Calculated properties

Crystal  Symmetry  Case  Theory  Calculated electronic band gap [eV]  measured
orthorhombic SnO (tin oxide)  Pmn2_1  +5.4% shear strain between [001] and [100]  HSE06@PBE  2.00  unstrained SnO (P4/nmm): band gap = 0.7 eV (indirect, optical absorption)
orthorhombic ZrTi3O8 (zirconium titanium oxide)  Immm  -  B3LYP  3.76  -
ScInGa2O6  R3  +0.8% biaxial strain in the (0001) plane  hybrid DFT (HSE06)  4.06  -
monoclinic Sb4S3Se3  Pm  +0.5% uniaxial strain along [010]  r2SCAN+D3(BJ)  1.07  Sb4S3Se3 (alloy, Pnma): band gap = 1.33 eV (nanostructure, optical absorption)
orthorhombic CuCoTiO4 (copper cobalt titanium oxide)  Imma  -  DFT (r2SCAN)  0.62  -
orthorhombic AlBN2  Pmm2  at 2 GPa  GLLB-SC  4.62  -
InGa4AlN6  Cm  -  DFT (LDA)  1.72  -
orthorhombic GeSi2O6  C222  at 2 GPa  HSE06@PBE  6.51  -
Pb2ZrHfO6  R3m  -  HSE06@PBE  4.09  -
trigonal CdZnSe2 (cadmium zinc selenide)  P3m1  -0.5% biaxial strain in the (0001) plane  B3PW91  1.90  unstrained CdZnSe2 (alloy, F-43m): band gap = 2.1 eV (experimental value quoted from Adachi's 2009 compilation)
hexagonal Pt2Si3 (platinum silicide)  P6_3/mmc  -  DFT-PBEsol  0.00  -
4H-Au  -  -  vdW-DF2  0.00  Au (Fm-3m): band gap = 0 eV (a metal, no gap)
Ga2Al2GeO8  C2/m  +2.4% uniaxial strain along [001]  DFT-PBE  2.71  -
tetragonal Hf3ZrO8 (hafnium zirconium oxide)  P-4m2  +1.2% biaxial strain in the (001) plane  MS2  4.41  -
tetragonal Ti4CN  I-4m2  +1% uniaxial strain along [100]  DFT (LDA)  0.00  -
Bi3Sb3SeS2Te6  -  nanosheet, -1.6% biaxial strain in its plane  HSE06@PBE  1.31  -
trigonal In4Ga2As3Sb3  P3m1  -  hybrid DFT (HSE06)  0.00  -
HAsTe3  R-3  -  DFT-PBEsol  0.00  -
c-HfO2  -  -  hybrid DFT (HSE06)  5.32  HfO2 (monoclinic, P21/c): band gap = 5.8 eV
wurtzite BN  -  -  B3LYP  7.26  BN (hexagonal, P63/mmc): band gap = 6.0 eV
rutile GeO2  -  +4.5% shear strain between [110] and [001]  HSEsol  3.03  unstrained GeO2 (rutile, P42/mnm): band gap = 4.68 eV (10 K, optical absorption)
KNbO3  Pm-3m  +3% biaxial strain in the (001) plane  GW (G0W0 from PBE)  2.00  -
rhombohedral Sc2Se2Te  R3m  -  GW (G0W0 from PBEsol)  0.93  -
monoclinic InGaAl2O6 (indium gallium aluminum oxide)  Cm  -  DFT (LDA)  2.84  -
alpha-quartz BeF2  P3_121  -  GW (G0W0 from PBE)  12.81  -
trigonal Sn2Ti2SSe7  P3m1  +2.4% uniaxial strain along [11-20]  hybrid DFT (HSE06)  0.61  -
Sr2SnZrO6  Fm-3m  -  r2SCAN+rVV10  4.96  -
trigonal GeBi2Ga2Te7  P-3m1  -  DFT (LDA)  0.00  -
SnGeSbGaTe5  P3m1  -  revPBE  0.00  -
hexagonal Ca-Hf-Au compound CaHfAu10  P6/mmm  -  DFT-PBEsol  0.00  -
tetragonal HfZrO4 (hafnium zirconium oxide)  I4_1/a  +3% biaxial strain in the (001) plane  DFT-PBE  3.73  -
cubic Y3TlZnP4 (yttrium thallium zinc phosphide)  P-43m  +0.8% biaxial strain in the (001) plane  DFT-PBE  1.06  -